| Crystal | Symmetry | Case | experiment | Method | Remark | Result |
|---|---|---|---|---|---|---|
| Ru6BSi2 | No. 189 | - | - | SOGGA | - | volume 12 Å³ per atom |
| Ni3Sn4 | C2/m | -2.4% uniaxial strain along [100] | - | HSEsol | doubtful: the average over energy may be far from the value at the Fermi level itself, and can even change the other way | density of states within about 0.2 eV of the Fermi level 0.315 states/eV per atom |
| Mn7Fe2 | No. 189 | - | - | PET-OMat-S (machine-learned potential) | - | volume 11 Å³ per atom |
| In6Sr2Ge | No. 164 | - | - | GGA-PBEsol | - | density of states within about 0.2 eV of the Fermi level 0.473 states/eV per atom; shear modulus (Hill average) 18.26 GPa; Young's modulus (Hill average) 48.05 GPa; elastic constant C11 68.49 GPa; elastic constant C12 30.51 GPa; elastic constant C13 32.74 GPa |
| Ba4Mg3Zn | P4/mmm | - | - | HSE | - | formation energy -0.1 eV per atom |
| Sn5GaMg4 | No. 123 | [110] axis strained by +3%, remaining dimensions unchanged | - | r²SCAN | - | density of states within about 0.2 eV of the Fermi level 0.414 states/eV per atom; energy relative to the unstrained cell 3.763 meV/atom; uniaxial stress, positive in tension 1.699 GPa |
| Ga5Mn2 | No. 127 | (110) in-plane biaxial strain of +2.4% | unstrained Ga5Mn2 (P4/mbm): volume 15.19 Å³/atom (293 K, diffraction) | r²SCAN | doubtful | volume 15 Å³ per atom |
| LaAu2PdGa2 | P-3m1 | - | - | r²SCAN | - | formation energy -0.7 eV per atom |
| BiCo2SbO6 | No. 148 | - | - | PET-OMat-S (machine-learned potential) | without LO-TO splitting | highest zone-center phonon 609 cm⁻¹ |
| rhodochrosite (manganous carbonate) | - | [0001] axis strained by +2%, remaining dimensions unchanged | - | LDA | doubtful | electron effective mass 1.70 electron masses |
| AuPdV2S4 | No. 149 | - | - | r²SCAN | - | density of states within about 0.4 eV of the Fermi level 0.459 states/eV per atom; energy relative to the P-3m1 order 3.513 meV/atom |
| As2Se3 | - | sheet, +2.4% biaxial strain in its plane | - | r²SCAN | - | lowest optical phonon at the zone centre (negative if imaginary) 33.73 cm⁻¹ |
| NiSr2O2Cl2 | No. 139 | ferromagnetic configuration | - | GGA-PBEsol | - | volume 17 Å³ per atom |
| Sr2PtO2F2 | I4/mmm | - | - | SevenNet-l3i5 (machine-learned potential) | - | formation energy -2.5 eV per atom |
| NiSr2TeO6 | No. 71 | magnetic ordering: 120° spiral | - | PBEsol+U | - | magnetic moment 0.0 μB per atom |
| La2Y3ScSe9 | P3m1 | - | - | HSE | - | density 5.283 g/cm³; mean distance to the nearest neighbour 2.865 Å; lattice constant a 4.575 Å; lattice constant c 22.55 Å; mean distance from the Se site to its first shell of neighbours 3.194 Å |
| ZrAg2MgSe4 | No. 82 | +3.6% biaxial (001) strain at constant perpendicular cell length | - | HSE | - | computed smallest direct gap 3.016 eV; hole mass (harmonic mean over directions) 1.148 m_e; energy relative to the unstrained cell 19.39 meV/atom; mean in-plane stress, positive in tension 2.861 GPa |
| Fe2SrBa3Se9 | No. 156 | - | - | HSE12s | not the ground state | density of states within about 0.4 eV of the Fermi level 0.328 states/eV per atom; spin polarisation near the Fermi level -1.74 %; largest spin moment on one atom 3.908 μB |
| YScTe4 | C2/m | - | - | PET-OMAD-S (machine-learned potential) | - | shear modulus (Hill average) 25.55 GPa; Young's modulus (Hill average) 65.56 GPa; highest zone-centre vibration of the computed cell 207.8 cm⁻¹; energy relative to the C2/c order -2.212 meV/atom; Poisson's ratio (Hill average) 0.283; longitudinal speed of sound in a polycrystal 3.617 km/s |
| Ru2LaSi | No. 63 | - | - | vdW-DF-cx | - | computed band gap 0.0 eV |
| CH3F2NOS | No. 2 | - | - | PET-OMAD-S+D3(BJ) (machine-learned potential) | without LO-TO splitting | highest zone-center phonon 3051 cm⁻¹ |
| AlIn2GaN4 | No. 139 | - | - | GGA-PBEsol | - | density of states within about 0.2 eV of the Fermi level 0.106 states/eV per atom |
| WAs2 | Cmc21 | - | - | WC | doubtful: it includes the strain energy of another functional's geometry | energy relative to the C2/m structure 62.32 meV/atom |
| Ta2In | I4/mmm | - | - | r²SCAN | - | density of states within about 0.2 eV of the Fermi level 0.657 states/eV per atom; mean Fermi velocity 4.271 10⁵ m/s; shear modulus (Hill average) 75.47 GPa; Young's modulus (Hill average) 194.7 GPa; elastic constant C11 220.1 GPa; elastic constant C12 165.5 GPa |
| MnNaCsCl4Br2 | No. 119 | - | - | PET-OMat-S (machine-learned potential) | - | volume 30 Å³ per atom |
| C6H6F8O6 | No. 15 | at 1 GPa | - | DD-r2SCANH | - | computed smallest direct gap 9.756 eV |
| BAl4P4As | No. 82 | - | - | r²SCAN | - | formation energy -0.6 eV per atom |
| CuMn5Ge2 | No. 38 | - | - | HSE | - | computed band gap 0.0 eV |
| BeCaPH | No. 156 | - | - | r2SCAN+SOC | - | electron effective mass 0.54 electron masses |
| SnRuLa3 | No. 221 | - | - | HSE | - | computed band gap 0.0 eV |
| InPdPtPr | No. 186 | - | - | GGA-PBEsol | - | magnetic moment 0.5 μB per atom |
| SNF | No. 114 | at 3 GPa | - | r2SCAN+D3(BJ) | - | volume 13 Å³ per atom |